DFT results

| compound | space group | system | experiment | theory | rigidity modulus [GPa] | E [GPa] |
|---|---|---|---|---|---|---|
| CaNiO₇P₂ | P1̄, #2 | - | - | r2SCAN+U | 48 | 122 |
| AlFeGa | I4mm, #107 | - | - | r²SCAN | 98 | 231 |
| AgNiO₂ | P1, #1 | - | - | r²SCAN | 33 | 88 |
| HfNb2C2 | R-3m | - | - | LDA | 118 | 305 |
| F₃Ni | R3̄, #148 | - | - | r2SCAN+U | 45 | 107 |
| Hg₆N₈Zr₁₃ | P3̄m1, #164 | - | - | PBEsol | 77 | 199 |
| Nb₄S₄Ti | Cm, #8 | - | - | r²SCAN | 74 | 187 |
| Co₂Cr₃O₁₂ | R3̄, #148 | - | - | r²SCAN | 39 | 89 |
| GaInTe₂ | C2/c, #15 | - | - | r2SCAN+rVV10 | 14 | 35 |
| As₈Ga₂Li₄SiZn₅ | P4̄2m, #111 | - | - | r²SCAN | 45 | 109 |
| Cd₇HgTe₈ | F4̄3m, #216 | - | - | r2SCAN+rVV10 | 14 | 37 |
| Cl₁₅K₁₆NaO₈Rb₁₆ | P2, #3 | - | - | r2SCAN+rVV10 | 5 | 15 |
| AgTeS | P213 | - | - | r2SCAN+rVV10 | 17 | 48 |
| Zr4AlPb2N2 | R3m | - | - | r²SCAN | 31 | 79 |
| Ho₃Li₄ScTe₈ | R3̄m, #166 | - | - | r2SCAN+rVV10 | 25 | 61 |
| Bi₄K₅LaTe₁₀ | I4₁/a, #88 | - | - | r2SCAN+rVV10 | 18 | 46 |
| Ru2Re3O12 | Cmm2 | - | - | r²SCAN | 97 | 252 |
| Cu₄InY | F4̄3m, #216 | spin-unpolarized | - | r²SCAN | 57.3 | 147 |
| N₅PSnZn₃ | P2₁, #4 | - | - | r2SCAN+rVV10 | 88 | 226 |
| N₄SrTh₃ | R3̄m, #166 | - | - | r²SCAN | 79 | 202 |
| PRbSn | P6₃mc, #186 | - | - | r²SCAN | 20 | 49 |
| Pt₃Rh₇Sn₂ | P3̄m1, #164 | - | - | r²SCAN | 83 | 224 |
| Sr2SmNbO6 | P21/c | - | - | r²SCAN | 71 | 183 |
| YbPdAuIn | F-43m | - | - | PBEsol | 26 | 71 |
| As₃IrNi₃Se₅ | P1, #1 | - | - | r²SCAN | 66 | 162 |
| Ta2AlC MAX phase | P63/mmc | - | shear modulus 121 GPa (polycrystal, experiment), Young's modulus 292 GPa (polycrystal, experiment) | r²SCAN | 129 | 321 |
| Li₂Mg₃₀O₃₉Zn₈ | P4̄m2, #115 | - | - | r²SCAN | 112 | 272 |
| β-WB | Cmcm | - | Young's modulus 608 GPa (β, orthorhombic Bf CrB-type) | r²SCAN | 209 | 525 |
| CdGa₄Sb₄Se | R3m, #160 | - | - | r2SCAN+rVV10 | 30 | 76 |
| AlO₆Y₃ | Cmc2₁, #36 | - | - | r2SCAN+rVV10 | 72 | 188 |
| wurtzite MgSe | P6₃mc, #186 | - | - | r2SCAN+rVV10 | 17 | 45 |
| AgBaCuGeS₄ | I4̄, #82 | - | - | r2SCAN+rVV10 | 19 | 53 |